Calculated properties

* Ta2O5 (Cmmm), (110) surface, 3.7 Å film: HSE06@PBE theoretical bandgap energy 4.7 eV; vs experimental value: bulk Ta2O5 (phase not stated): band gap 4.0 eV
* Sb2S3 (R-3m), sheet, 2 layers: PBE+D3 theoretical bandgap energy 0.5 eV; vs experimental value: bulk Sb2S3 (orthorhombic stibnite, Pnma): band gap 1.7 eV (single crystal, optical absorption)
* Li3Mg2 (C2/m), (100) surface, 14.4 Å film: PBE+D3(BJ) theoretical bandgap energy 0.0 eV
* BiSb3Te6 (Pm), sheet, 2 layers: HSEsol theoretical bandgap energy 0.6 eV; vs experimental value: bulk BiSb3Te6 (alloy, R-3m): band gap 0.17 eV (FTIR absorption edge)
* C (R-3), (10-11) surface, 7.1 Å film, hydrogen-capped: HSE06@PBE theoretical bandgap energy 4.0 eV; vs experimental value: bulk C (diamond, Fd-3m): band gap 5.6 eV
* GeC2Si5 (Amm2): DFT-PBE theoretical bandgap energy 0.0 eV
* zinc-blende boron nitride, (1 1 0) slab, t_film = 5.1 Å: HSE06@PBE theoretical bandgap energy 4.1 eV; vs experimental value: bulk BN (cubic, F-43m): band gap 6.2 eV (indirect)
* CsRb₃Au₇Sn₂ (R3m): DFT (r2SCAN) theoretical bandgap energy 0.0 eV
* CoCuSn2 (P-3m1), (11-20) surface, 4.0 Å film: DFT (r2SCAN) theoretical bandgap energy 0.0 eV
* Cd₅S₃SeTe (R3m), (112̄0) slab, t_film = 4.2 Å: DFT-PBEsol theoretical bandgap energy 2.0 eV
* Ca9SnGe2O3 (P-3m1): revTPSS (remark: doubtful: so small a gap may close between the k-points) theoretical bandgap energy 0.0 eV
* Al₂InGa₃Sb₆ (Cm), (0 1 0) slab, t_film = 19.7 Å: HSE03 theoretical bandgap energy 1.0 eV
* SbPO₄ (antimony phosphate) (P2₁/m), nanosheet, 1L: HSE06@PBE theoretical bandgap energy 5.9 eV
* NdB₆ (neodymium hexaboride) (Pm3̄m), (1 1 0) slab, t_film = 5.8 Å: DFT-PBEsol theoretical bandgap energy 0.0 eV
* PbS (lead(II) sulfide) (P6₃mc), (112̄0) slab, t_film = 4.1 Å: DFT (r2SCAN) theoretical bandgap energy 2.1 eV; vs experimental value: bulk PbS (phase not stated): band gap 0.41 eV (bulk crystal)
* WC-type tantalum nitride, (112̄0) slab, t_film = 10.2 Å: DFT-PBE theoretical bandgap energy 0.0 eV; vs experimental value: bulk TaN (ε, hexagonal B35): band gap 0 eV (a metal, no gap)